Ba3 P2 Sb2 Sr1 Zn2 (space group No. 6) by r2SCAN+SOC → E_form -1.1 eV/atom
Y-Co-Al compound Y2CoAl3 (space group No. 8) by PET-OMat-S (machine-learned potential) → Voigt–Reuss–Hill shear modulus 28.87 GPa, isotropic Young's modulus in the Voigt–Reuss–Hill (VRH) scheme 77.26 GPa, νH 0.338, aggregate compressional wave velocity VP 5.168 km s⁻¹, aggregate shear-wave velocity VS 2.555 km s⁻¹, Debye characteristic temperature from elastic data 315.2 K
platinum nickel silicide (PtNi2Si4) (space group No. 166) by r2SCAN meta-GGA → E_form -0.5 eV/atom
N1 O3 Tl1 (space group No. 160) by optB86b-vdW (remark: doubtful: it relaxed to a cell whose proportions differ from the given one's by over 8%) → cell volume per atom 16 Å3/atom [measured: N1 O3 Tl1 (Pnma): volume = 15.61 Å³/atom (300 K, diffraction)]
Bi2Te3-type In2Te3, uniaxial strain ε = +2.4% along [0001] by r2SCAN+D3(BJ) → lattice parameter a 4.250 angstrom, unit-cell parameter c 30.12 angstrom, calculated density 6.478 g/cc, mean NN distance 2.929 angstrom, shortest In–neighbor distance in the first coordination shell 2.873 angstrom, largest In–ligand distance in the first coordination shell 3.151 angstrom [measured: In2Te3 (tetradymite type, R-3m): a = 4.27, c = 29.65 Å (high-pressure phase); unstrained In2Te3 (F-43m): density = 5.8 g/cm³]
wurtzite-kesterite Ag2ZnSnS4 by r2SCAN meta-GGA → calculated density 4.759 g/cc, mean NN distance 2.396 angstrom, lattice parameter a 6.614 angstrom, lattice parameter b 6.834 angstrom, unit-cell parameter c 10.49 angstrom, β (conventional cell) 129.0 degrees [measured: Ag2ZnSnS4 (pirquitasite, I-4): density = 4.822 g/cm³ (X-ray density, natural mineral)]
europium palladium platinum germanide (Eu2PdPtGe6) (space group No. 38) by r2SCAN meta-GGA → magnetic moment 1.4 μB per atom
MgHg4STe4 (space group Imm2), -3% uniaxial strain along [001] by r2SCAN meta-GGA → strain energy Es 1.831 meV per atom, uniaxial tensile stress (negative in compression) -0.566 GPa
tungsten selenide (WSe3) (space group No. 221), (001)-plane biaxial strain: +0.8% by HSE06 hybrid DFT → cell volume per atom 30 Å3/atom
Ruddlesden-Popper Sr3Fe2O6 (space group No. 139), +1.5% [001]/[110] shear strain by r2SCAN meta-GGA (remark: not the ground state; without LO-TO splitting) → highest-frequency Γ mode without LO–TO splitting 618 cm⁻¹
Au-Zn compound AuZn5 (space group No. 189), at 7.5 GPa by r2SCAN meta-GGA → cell volume per atom 14 Å3/atom
cubic SrF2 (space group Fm-3m) by DFT (PBEsol) → cell volume per atom 16 Å3/atom [measured: volume = 16.26 Å³/atom (diffraction)]
Mg2 O4 Si1 (space group No. 36) by r2SCAN meta-GGA → lattice parameter a 2.764 angstrom, lattice parameter b 9.376 angstrom, unit-cell parameter c 9.365 angstrom, calculated density 3.850 g/cc, mean NN distance 1.846 angstrom, shortest Mg–neighbor distance in the first coordination shell 1.995 angstrom [measured: Mg2 O4 Si1 (forsterite, Pnma): density = 3.2 g/cm³]
Nb-Ni compound NbNi2 (space group No. 63) by r2SCAN meta-GGA → lowest zone-center optical phonon frequency (negative if imaginary) 68.16 cm⁻¹
lanthanum indium silver sulfide (La4InAgS8) (space group No. 216) by DFT-LDA → directionally averaged hole effective mass (harmonic mean) 1.485 m_e
C1 Na1 O3 (space group No. 167) by r2SCAN meta-GGA → E_form -1.4 eV/atom